Simulation summary

trigonal Zn2SCl2 [P-3m1] was studied in HSE06+D3, where its ρ_calc equals 4.007 g cm⁻³, its average nearest-neighbor distance ⟨dNN⟩ equals 2.476 Å, its unit-cell parameter a equals 3.562 Å, its lattice parameter c equals 8.817 Å and its average distance from the Zn site to its 6 nearest neighbors equals 2.494 Å. Within r2SCAN, CdO [P63mc] is found to have a ρ_calc of 6.537 g cm⁻³, an average nearest-neighbor distance ⟨dNN⟩ of 2.195 Å, a unit-cell parameter a of 3.594 Å, a lattice parameter c of 29.15 Å and an average distance from the Cd site to its 4 nearest neighbors of 2.196 Å. In experiments on CdO (Fm-3m), the density is 8 g/cm³. CaAgAs [I4/mmm] was studied in PBEsol, where its ρ_calc equals 5.795 g cm⁻³, its average nearest-neighbor distance ⟨dNN⟩ equals 2.868 Å, its unit-cell parameter a equals 4.147 Å, its lattice parameter c equals 14.86 Å and its average distance from the Ag site to its 8 nearest neighbors equals 2.870 Å. Within r2SCAN, hexagonal PtPd [P63/mmc] is found to have a ρ_calc of 16.60 g cm⁻³, an average nearest-neighbor distance ⟨dNN⟩ of 2.757 Å, a unit-cell parameter a of 2.757 Å, a lattice parameter c of 9.166 Å and an average distance from the Pd site to its 12 nearest neighbors of 2.774 Å. Within r2SCAN, FePd2Pt [P4/mmm] is found to have a ρ_calc of 13.30 g cm⁻³, an average nearest-neighbor distance ⟨dNN⟩ of 2.720 Å, a mean Pt–neighbor distance (12 nearest neighbors) of 2.736 Å and a mean Pd–neighbor distance (12 nearest neighbors) of 2.736 Å. tetragonal CaGaN [P4/nmm] was studied in r2SCAN, where its ρ_calc equals 4.296 g cm⁻³, its average nearest-neighbor distance ⟨dNN⟩ equals 2.038 Å, its unit-cell parameter a equals 3.567 Å, its lattice parameter c equals 7.521 Å and its average first-shell bond length around the Ga site equals 1.847 Å. As measured, it has a = 3.57, c = 7.558 Å (diffraction). As measured, CaGaN (phase not stated) has a density of 4.29 g/cm³ (tetragonal). Within PBEsol, Zr2Nb2CN [P2/m] is found to have a ρ_calc of 7.370 g cm⁻³, an average nearest-neighbor distance ⟨dNN⟩ of 2.186 Å, a unit-cell parameter a of 5.117 Å, a lattice constant b of 3.224 Å, a lattice parameter c of 5.424 Å and a β (conventional cell) of 96.99 deg. Within PBEsol, rhombohedral HgPAs [R3m] is found to have a ρ_calc of 7.111 g cm⁻³, an average nearest-neighbor distance ⟨dNN⟩ of 2.713 Å, a unit-cell parameter a of 3.396 Å, a lattice parameter c of 21.49 Å and an average distance from the P site to its 3 nearest neighbors of 2.372 Å. Within r2SCAN+D3(BJ), triclinic HfZrSn2Se8 [P-1] is found to have a ρ_calc of 6.043 g cm⁻³, an average nearest-neighbor distance ⟨dNN⟩ of 2.682 Å, a unit-cell parameter a of 7.225 Å, a lattice constant b of 7.360 Å, a lattice parameter c of 7.571 Å and a mean Zr–neighbor distance (6 nearest neighbors) of 2.704 Å. trigonal LiAlO2 (lithium aluminium oxide) [P3m1] was studied in PBEsol, where its ρ_calc equals 3.144 g cm⁻³, its average nearest-neighbor distance ⟨dNN⟩ equals 1.890 Å, its unit-cell parameter a equals 2.835 Å, its lattice parameter c equals 5.002 Å and its average distance from the Al site to its 6 nearest neighbors equals 1.926 Å. Experiment gives LiAlO2 (γ, P41212) a density of 2.55 g/cm³. rhombohedral Sn2InN [R3m] was studied in r2SCAN, where its ρ_calc equals 7.201 g cm⁻³, its average nearest-neighbor distance ⟨dNN⟩ equals 2.644 Å, its unit-cell parameter a equals 3.311 Å, its lattice parameter c equals 26.68 Å and its average distance from the Sn site to its 3 nearest neighbors equals 2.550 Å. Within r2SCAN+D3(BJ), monoclinic In2Ga4Te3SSe2 [Cm] is found to have a ρ_calc of 5.123 g cm⁻³, an average nearest-neighbor distance ⟨dNN⟩ of 2.528 Å, a unit-cell parameter a of 17.54 Å, a lattice constant b of 3.977 Å, a lattice parameter c of 10.53 Å and a β (conventional cell) of 107.3 deg. Within r2SCAN, WNbSi2 [P4mm] is found to have a ρ_calc of 9.367 g cm⁻³, an average nearest-neighbor distance ⟨dNN⟩ of 2.620 Å, a unit-cell parameter a of 3.262 Å, a lattice parameter c of 5.546 Å and an average distance from the Nb site to its 14 nearest neighbors of 2.894 Å. monoclinic SrPbNb2O8 [C2/m] was studied in HSE06, where its ρ_calc equals 4.877 g cm⁻³, its average nearest-neighbor distance ⟨dNN⟩ equals 1.905 Å, its unit-cell parameter a equals 9.159 Å, its lattice constant b equals 6.085 Å, its lattice parameter c equals 7.437 Å and its β (conventional cell) equals 89.48 deg. cubic MoCr2Al [Fm-3m] was studied in r2SCAN (remark: doubtful), where its ρ_calc equals 6.872 g cm⁻³, its average nearest-neighbor distance ⟨dNN⟩ equals 2.611 Å, its unit-cell parameter a equals 6.031 Å and its average distance from the Cr site to its 8 nearest neighbors equals 2.611 Å. Within HSE06, tetragonal Ca2PtH4 [I4/mmm] is found to have a ρ_calc of 5.365 g cm⁻³, an average nearest-neighbor distance ⟨dNN⟩ of 1.995 Å, a unit-cell parameter a of 3.586 Å, a lattice parameter c of 13.45 Å and an average distance from the Ca site to its 8 nearest neighbors of 2.407 Å. Within PBEsol, FeRuIr6 [Cmmm] (remark: not the ground state) is found to have a ρ_calc of 19.96 g cm⁻³, an average nearest-neighbor distance ⟨dNN⟩ of 2.672 Å, a unit-cell parameter a of 5.368 Å, a lattice constant b of 7.576 Å, a lattice parameter c of 5.361 Å and a mean Ru–neighbor distance (12 nearest neighbors) of 2.683 Å. Within PBEsol, orthorhombic Sc4ZnCd3Sn4 [Imm2] is found to have a ρ_calc of 6.917 g cm⁻³, an average nearest-neighbor distance ⟨dNN⟩ of 2.853 Å, a unit-cell parameter a of 4.721 Å, a lattice constant b of 12.89 Å, a lattice parameter c of 8.340 Å and a mean Zn–neighbor distance (3 nearest neighbors) of 2.694 Å. orthorhombic HfTaGe [Fmmm] was studied in r2SCAN, where its ρ_calc equals 13.44 g cm⁻³, its average nearest-neighbor distance ⟨dNN⟩ equals 2.707 Å, its unit-cell parameter a equals 5.278 Å, its lattice constant b equals 8.867 Å, its lattice parameter c equals 9.126 Å and its average distance from the Ge site to its 10 nearest neighbors equals 2.720 Å. cubic HfIr2Zn [Fm-3m] was studied in r2SCAN, where its ρ_calc equals 16.93 g cm⁻³, its average nearest-neighbor distance ⟨dNN⟩ equals 2.715 Å, its unit-cell parameter a equals 6.270 Å and its average distance from the Ir site to its 8 nearest neighbors equals 2.715 Å. monoclinic K2InBr5 [C2] was studied in r2SCAN, where its ρ_calc equals 3.052 g cm⁻³, its average nearest-neighbor distance ⟨dNN⟩ equals 2.790 Å, its lattice constant b equals 6.657 Å, its lattice parameter c equals 8.385 Å, its β (conventional cell) equals 123.9 deg and its average distance from the In site to its 5 nearest neighbors equals 2.634 Å. cubic Co2FeSi [Fm-3m] (+0.75% biaxial strain in the (001) plane) was studied in r2SCAN, where its ρ_calc equals 7.573 g cm⁻³, its average nearest-neighbor distance ⟨dNN⟩ equals 2.431 Å, its shortest Si–neighbor distance in the first coordination shell equals 2.431 Å, its longest Si bond length in the first coordination shell equals 2.431 Å and its strain perpendicular to the (001) plane equals -0.719 %. Within r2SCAN, gamma-TaNO is found to have a ρ_calc of 8.639 g cm⁻³, an average nearest-neighbor distance ⟨dNN⟩ of 1.947 Å, a unit-cell parameter a of 13.09 Å, a lattice constant b of 3.864 Å, a lattice parameter c of 6.732 Å and a β (conventional cell) of 107.7 deg. Measurements on it find a = 12.931, b = 3.874, c = 6.698 Å (powder X-ray diffraction, on the paper's own axes). Within r2SCAN, SrCaNi2Ag2Si4 [C222] is found to have a ρ_calc of 5.399 g cm⁻³, an average nearest-neighbor distance ⟨dNN⟩ of 2.586 Å, a unit-cell parameter a of 5.943 Å, a lattice constant b of 9.937 Å, a lattice parameter c of 5.971 Å and a mean Ca–neighbor distance (16 nearest neighbors) of 3.230 Å. Within PBEsol, monoclinic PbZnSn2Se4 [C2/m] is found to have a ρ_calc of 6.887 g cm⁻³, an average nearest-neighbor distance ⟨dNN⟩ of 2.759 Å, a unit-cell parameter a of 13.50 Å, a lattice constant b of 4.128 Å, a lattice parameter c of 7.294 Å and a β (conventional cell) of 101.5 deg. GaB [R3m] was studied in r2SCAN, where its ρ_calc equals 5.548 g cm⁻³, its average nearest-neighbor distance ⟨dNN⟩ equals 2.014 Å, its unit-cell parameter a equals 3.086 Å, its lattice parameter c equals 17.53 Å and its average first-shell bond length around the Ga site equals 2.332 Å. CaIn2S4 [Cccm] was studied in r2SCAN, where its ρ_calc equals 3.857 g cm⁻³, its average nearest-neighbor distance ⟨dNN⟩ equals 2.530 Å, its unit-cell parameter a equals 6.544 Å, its lattice constant b equals 10.21 Å, its lattice parameter c equals 10.26 Å and its average distance from the In site to its 4 nearest neighbors equals 2.494 Å. In experiments on CaIn2S4 (spinel, Fd-3m), the density is 4.1 g/cm³. orthorhombic Cd2HgSe3 [Cmc21] was studied in r2SCAN, where its ρ_calc equals 6.298 g cm⁻³, its average nearest-neighbor distance ⟨dNN⟩ equals 2.658 Å, its unit-cell parameter a equals 13.04 Å, its lattice constant b equals 7.533 Å, its lattice parameter c equals 7.108 Å and its average distance from the Se site to its 4 nearest neighbors equals 2.664 Å. Ti4W5 [P-3m1] was studied in r2SCAN, where its ρ_calc equals 12.80 g cm⁻³, its average nearest-neighbor distance ⟨dNN⟩ equals 2.609 Å, its unit-cell parameter a equals 4.541 Å, its lattice parameter c equals 8.068 Å and its average distance from the Ti site to its 14 nearest neighbors equals 2.934 Å. monoclinic ScGe2GaSeS4 [Cm] was studied in PBEsol, where its ρ_calc equals 4.262 g cm⁻³, its average nearest-neighbor distance ⟨dNN⟩ equals 2.470 Å, its unit-cell parameter a equals 11.69 Å, its lattice constant b equals 5.293 Å, its lattice parameter c equals 8.248 Å and its β (conventional cell) equals 134.5 deg. Within r2SCAN, tetragonal ZnSc3Ru2 [P4/mmm] is found to have a ρ_calc of 6.518 g cm⁻³, an average nearest-neighbor distance ⟨dNN⟩ of 2.767 Å, a unit-cell parameter a of 3.246 Å, a lattice parameter c of 9.732 Å and an average distance from the Zn site to its 12 nearest neighbors of 3.018 Å. orthorhombic CuAsSe [Pnma] was studied in r2SCAN, where its ρ_calc equals 5.617 g cm⁻³, its average nearest-neighbor distance ⟨dNN⟩ equals 2.365 Å, its unit-cell parameter a equals 11.73 Å, its lattice constant b equals 3.940 Å, its lattice parameter c equals 5.563 Å and its average distance from the Se site to its 4 nearest neighbors equals 2.402 Å. When CuAsSe (Pbcn) is measured, the density is 5.5 g/cm³ (single crystal, measured density).